## ZnLa2P2Te (space group P-6m2), (0001) in-plane biaxial strain of -0.75%
PET-MAD-S 1.6 (machine-learned potential) results
volume: 33.4 Å³ per atom

## cubic perovskite PbHfO3
rev-vdW-DF2 results
volume: 14.1 Å³ per atom
lab value: PbHfO3 (Pbam): volume = 14.12 Å³/atom (diffraction)

## MgSnTa2O8 (space group Amm2), (010) in-plane biaxial strain of +0.5%
PET-OMat-S (machine-learned potential) results
volume: 14.2 Å³ per atom

## C15 ZrFe2 (space group Fd-3m)
MACE-MPA-0 (machine-learned potential) results
volume: 14.7 Å³ per atom
lab value: volume = 14.83 Å³/atom (diffraction)

## h-BN (space group P63/mmc), -2% biaxial strain in the (0001) plane
LDA results
volume: 8.3 Å³ per atom
lab value: unstrained BN (P63/mmc): volume = 9.04 Å³/atom (diffraction)

## luzonite-type In0.25Ga0.75P
PET-OMAD-S (machine-learned potential) results
volume: 21.4 Å³ per atom

## InGaAlP3 (space group P3m1)
GFN1-xTB (tight binding) results
volume: 23.1 Å³ per atom

## Al2ZrO5 (space group Cmcm), (001) in-plane biaxial strain of +2%
rigid-ion Morse (force field) results
volume: 11.5 Å³ per atom

## CuSn (space group P6/mmm)
SevenNet-0 (machine-learned potential) results
volume: 19.5 Å³ per atom
lab value: CuSn (P63/mmc): volume = 19.33 Å³/atom (diffraction)

## Na3AsS4 (space group P-421c), (100) in-plane biaxial strain of -1.2%
PBE results
volume: 22.3 Å³ per atom

## BaSrHf2O6 (space group P4/mmm), +3% biaxial strain in the (001) plane
PET-OMat-S (machine-learned potential) results
volume: 15.2 Å³ per atom

## Pb3ZrTi2O9 (space group P4mm), (001) in-plane biaxial strain of -1%
SevenNet-l3i5 (machine-learned potential) results
remark: doubtful: it relaxed to a cell whose proportions differ from the given one's by over 8%
volume: 14.6 Å³ per atom

## WMoS3Se (space group P3m1)
GFN1-xTB (tight binding) results
remark: doubtful: it relaxed to a cell whose proportions differ from the given one's by over 8%
volume: 17.7 Å³ per atom

## Ba3ZrTi2O9 (space group P4/mmm), (001) in-plane biaxial strain of -3.6%
rigid-ion Morse (force field) results
volume: 13.0 Å³ per atom

## V2NbMoO8 (space group Cmmm), under uniaxial strain of +1.6% in the [001] direction
PET-OMat-S (machine-learned potential) results
remark: doubtful: it relaxed to a cell whose proportions differ from the given one's by over 8%
volume: 11.4 Å³ per atom

## InScMn2O6 (space group P-3m1)
PBEsol results
volume: 11.2 Å³ per atom

## TaVN2 (space group P-6), under uniaxial strain of +1.5% in the [0001] direction
PBE results
volume: 10.6 Å³ per atom

## PtHgPb4 (space group I422)
PET-OMat-S (machine-learned potential) results
volume: 27.3 Å³ per atom

## Na2TaNbO6 (space group R3)
SevenNet-0 (machine-learned potential) results
volume: 12.4 Å³ per atom

## NaCl-type TlBr
AM05 results
volume: 36.1 Å³ per atom
lab value: TlBr (Pm-3m): volume = 31.52 Å³/atom (diffraction)

## HfCrN2 (space group P-6m2)
PBE results
volume: 10.1 Å³ per atom

## B2NAs (space group P-4m2), -1% uniaxial strain along [001]
PBE results
volume: 9.6 Å³ per atom

## TaSi5C6 (space group P3m1)
PBE results
volume: 11.1 Å³ per atom

## SrTi2SnO6 (space group P4/mmm), 1.5 GPa
r²SCAN results
volume: 11.9 Å³ per atom